Simulation summary

Compound & Space group & Case & Functional & V/N [Å^3/atom] & expt. \\
\hline
Ni2AuGa & P4/mmm & -1.2% biaxial strain in the (001) plane & DFT-PBEsol & 13 & - \\
ordered InP$_{0.8}$Sb$_{0.2}$ & I$\bar{4}$m2 & -3% biaxial strain in the (001) plane & DFT-PBEsol & 26 & - \\
ordered Mg$_{0.25}$Zn$_{0.75}$Se & Pmm2 & - & DFT-PBEsol & 23 & - \\
HfSSe & P3m1 & +1% biaxial strain in the (0001) plane & rVV10 & 25 & - \\
InPdHf$_{2}$ & P4/mmm & - & DFT-r2SCAN & 20 & - \\
YSc4GaN6 & Pmmm & - & DFT (LDA) & 11 & - \\
Ga$_{2}$AsBi & R3m & - & DFT (LDA) & 26 & - \\
WNbCSn & P$\bar{3}$m1 & - & PET-MAD-S 1.6 (machine-learned potential) & 15 & - \\
Y3Fe2Mg & P4/mmm & - & DFT-PBEsol & 21 & - \\
W$_{2}$GaCuO$_{6}$ & R3 & - & MS-PBEl & 11 & - \\
IrAgS$_{2}$ & R$\bar{3}$m & - & MACE-MPA-0+D3(BJ) (machine-learned potential) & 17 & - \\
W$_{2}$MoZrN$_{2}$ & Amm2 & - & DFT-PBEsol & 13 & - \\
V$_{2}$Ba$_{3}$O$_{8}$ & R$\bar{3}$m & at 4 GPa & r2SCAN+SOC & 15 & V2Ba3O8 (R-3m) at ambient pressure: volume = 15.88 Å³/atom (diffraction) \\
Ag$_{3}$Pt & P4/mmm & - & HISS & 17 & - \\
ordered HgSe$_{0.75}$Te$_{0.25}$ & Cm & - & PET-MAD-S 1.6 (machine-learned potential) & 31 & - \\
HfGaInZnN$_{4}$ & Pm & - & optB88-vdW & 14 & - \\
w-AlN & - & - & DFT-r2SCAN & 10 & volume = 10.43 Å³/atom (diffraction) \\
ScHgRbF$_{6}$ & P312 & -1.2% uniaxial strain along [11-20] & vdW-DF-C09 & 19 & - \\
Ta2CuPdAl2 & C2/m & - & DFT-r2SCAN & 15 & - \\
PbCd$_{3}$Se$_{4}$ & Pmmm & - & DFT-HSE06 & 25 & - \\
GaLaSe$_{2}$ & Pmn2$_{1}$ & - & DFT-PBEsol & 24 & - \\
Hf$_{2}$SiAs$_{3}$ & P$\bar{4}$m2 & - & SCAN & 18 & - \\
CuNiIr & I4mm & at 10 GPa & MS0 & 11 & - \\
ordered In$_{0.25}$Al$_{0.75}$Sb & Pmm2 & - & r2SCAN+D4 & 30 & - \\
ScLa$_{4}$ & R$\bar{3}$m & - & DFT-PBEsol & 32 & - \\
Ga$_{4}$NP$_{3}$ & P3m1 & - & DFT-PBEsol & 18 & - \\
SnCSi$_{6}$ & P$\bar{4}$2m & - & PET-OMAD-S (machine-learned potential) & 19 & - \\
RhRuTiGe & F$\bar{4}$3m & - & HSE12 & 14 & - \\
Na3TeO3F3 & R3 & at 3 GPa & DFT-HSE06 & 13 & - \\
Ba$_{4}$AsBrCl$_{4}$ & Cm & - & DFT-PBEsol & 36 & - \\
Pd$_{2}$V$_{2}$Hf & Cmcm & - & MACE-MPA-0 (machine-learned potential) & 16 & - \\
AuScCa$_{2}$O$_{6}$ & Fm$\bar{3}$m & - & r2SCAN+D3(BJ) & 12 & - \\